Calculated properties

When CuTaGeSi in P4/nmm, #129 is calculated with r²SCAN, the N(E) within ~0.2 eV of E$_F$ is 0.219 states/eV per atom.
We ran r²SCAN on Be$_2$SrPAs in I4mm, #107 and found that its K$_0$ is 70 GPa.
When GaCdInF$_6$ in P312, #149 (+2.4% isotropic strain within the (0001) plane) is calculated with r²SCAN, the a is 5.742 Å, the cell parameter along the c axis is 5.396 Å, the ρ$_{calc}$ is 4.429 g/cm³, the nearest-neighbor distance averaged over all atoms is 2.043 Å, the shortest Ga–neighbor distance in the first coordination shell is 1.912 Å and the longest Ga bond length in the first coordination shell is 1.912 Å.
We ran r²SCAN on Al$_3$In$_2$As$_3$P$_2$ in R3m, #160 (-0.5% isotropic strain within the (0001) plane) and found that its a is 4.060 Å, its cell parameter along the c axis is 50.03 Å, its ρ$_{calc}$ is 4.165 g/cm³, its nearest-neighbor distance averaged over all atoms is 2.433 Å, its shortest As–neighbor distance in the first coordination shell is 2.460 Å and its longest As bond length in the first coordination shell is 2.637 Å.
We ran optB88-vdW on Ru$_5$TiSi$_4$ in P4/mmm, #123 (remark: doubtful: it includes the strain energy of another functional's geometry) and found that its formation energy is -0.50 eV atom⁻¹.
When RhPdAs in P4/nmm is calculated with r²SCAN, the N(E) within ~0.2 eV of E$_F$ is 0.140 states/eV per atom, the direction-averaged Drude plasma frequency is 3.067 eV, the ħω_p,ab is 3.245 eV, the c-axis Drude plasma frequency is 2.675 eV, the (ρλ)_avg over directions is 34.24 10⁻¹⁶ Ω m² and the basal-plane ρλ is 30.44 10⁻¹⁶ Ω m².
When RuVSi in I4mm, #107 is calculated with r²SCAN+D3(BJ)-ATM, the N(E) within ~0.2 eV of E$_F$ is 0.570 states/eV per atom, the Fermi-surface average of v$_F$ is 3.722 10⁵ m/s, the direction-averaged Drude plasma frequency is 4.434 eV, the ħω_p,ab is 4.182 eV, the c-axis Drude plasma frequency is 4.901 eV and the (ρλ)_avg over directions is 10.94 10⁻¹⁶ Ω m².
We ran PET-MAD-S 1.6+D3(BJ) (machine-learned potential) on Bi$_2$STeI$_2$ in P3m1, #156 and found that its Voigt–Reuss–Hill shear modulus is 11.01 GPa, its E$_{VRH}$ is 27.95 GPa, its C11 is 48.70 GPa, its C12 is 19.06 GPa, its C13 is 10.37 GPa and its C33 is 22.32 GPa.
We ran MACE-MPA-0+D3(BJ) (machine-learned potential) on beryllium selenide (BeSe) in P-3m1, #164 and found that its mean atomic volume is 18.5 Å3/atom.
We ran PBEsol on Ga$_2$STe$_2$ in Imm2, #44 (under an applied pressure of 2 GPa) (remark: doubtful) and found that its direction-averaged optical dielectric constant is 10.30 and its orientationally averaged refractive index in the long-wavelength limit is 3.209.
When Zr$_3$P$_2$O$_3$ in Cmcm, #63 is calculated with HSE06, the calculated minimum direct band gap is 1.234 eV.
When HfZrS$_3$Te in P3m1, #156 is calculated with r²SCAN+rVV10, the N(E) within ~0.2 eV of E$_F$ is 0.223 states/eV per atom.
When VW2S4 in C2/m is calculated with HSE06, the formation energy is -0.87 eV atom⁻¹.
We ran HSE06 on ScZnS$_2$ in R-3m, #166 and found that its K$_0$ is 68 GPa.
We ran LDA on dicobalt boride (Co$_2$B) in I4/mcm, #140 (+0.8% isotropic strain within the (001) plane) and found that its calculated bandgap energy is 0.00 eV. Experimentally, unstrained Co2B (I4/mcm) has a band gap of 0 eV (a metal, no gap).
When Ir2ZnGe in Fm-3m (on the lattice of Ni2ZnGe) is calculated with HSE06, the calculated bandgap energy is 0.00 eV.
When MgMnSi in P4/nmm is calculated with PBEsol, the mean atomic volume is 15.1 Å3/atom.
We ran r²SCAN on C15 Co$_2$Nb in Fd-3m, #227 (+1% isotropic strain within the (001) plane) and found that its lowest optical phonon frequency at Γ (imaginary shown as negative) is -78.64 1/cm.
When titanium ditelluride (TiTe$_2$) in I4/mmm, #139 is calculated with HSE06, the calculated bandgap energy is 0.00 eV. Experiment gives TiTe2 (P-3m1) a band gap of 0 eV (metallic, no gap).
We ran rVV10 on tellurium disulfide (TeS$_2$) in R-3m, #166 (-2% isotropic strain within the (0001) plane) and found that its strain-induced change in total energy is 6.678 meV/atom and its average in-plane stress (tensile positive) is -2.145 GPa.
When Al$_3$BN$_3$P in P3m1, #156 (in the unit cell of Ga$_3$BN$_3$P) is calculated with optB88-vdW, the calculated bandgap energy is 1.21 eV.
We ran HSE06 on Zn$_2$La$_3$ in Immm, #71 and found that its lowest optical phonon frequency at Γ (imaginary shown as negative) is 29.72 1/cm.
We ran LDA on InAuSe$_4$ in C2/m, #12 (remark: doubtful: it includes the strain energy of another functional's geometry) and found that its formation energy is -0.18 eV atom⁻¹.
When B7NP6 in I-4m2 (-3.6% uniaxial strain along [001]) is calculated with HSE06, the a is 3.141 Å, the cell parameter along the c axis is 29.65 Å, the ρ$_{calc}$ is 3.129 g/cm³, the nearest-neighbor distance averaged over all atoms is 1.884 Å, the shortest P–neighbor distance in the first coordination shell is 1.914 Å and the longest P bond length in the first coordination shell is 1.921 Å.
We ran PBEsol on yttrium niobate (YNbO$_4$) in F-43m, #216 and found that its calculated minimum direct band gap is 4.783 eV. Measurements on YNbO4 (monoclinic fergusonite, C2/c) find a band gap of 4.56 eV (powder, 300 K, diffuse reflectance).
We ran optB88-vdW on Sn$_3$TiS$_6$Te$_2$ in P3m1, #156 (uniaxial strain ε = -4.5% along [11-20]) and found that its mean atomic volume is 24.7 Å3/atom.
We ran AM05 on Ga$_2$AlRh$_3$Ir$_3$Sc$_3$ in Imm2, #44 (remark: doubtful: it includes the strain energy of another functional's geometry) and found that its excess enthalpy over a mechanical mixture of F-43m ScIrRhGa and F-43m ScIrRhAl is -0.869 meV/atom.
When Ga$_2$In$_2$As$_3$Sb in P3m1, #156 (ε$_{biax}$ = +1% in the (0001) plane, all other strains zero) is calculated with PBEsol (remark: without LO-TO splitting), the ω$_{max}$(Γ) is 241 1/cm.
When Ca$_3$BAsO$_3$ in P6$_3$/mmc, #194 is calculated with LDA, the calculated bandgap energy is 2.47 eV.
When RbI$_2$ in I4/mmm, #139 is calculated with GW (G0W0 from r²SCAN), the calculated minimum direct band gap is 3.926 eV.
We ran HSE06 on SnIn$_5$Ni$_6$ in R32, #155 and found that its mean atomic volume is 17.3 Å3/atom.
When PtSn$_3$S$_4$Se$_4$ in P3m1, #156 is calculated with r²SCAN+D3(BJ) (remark: without LO-TO splitting), the ω$_{max}$(Γ) is 317 1/cm.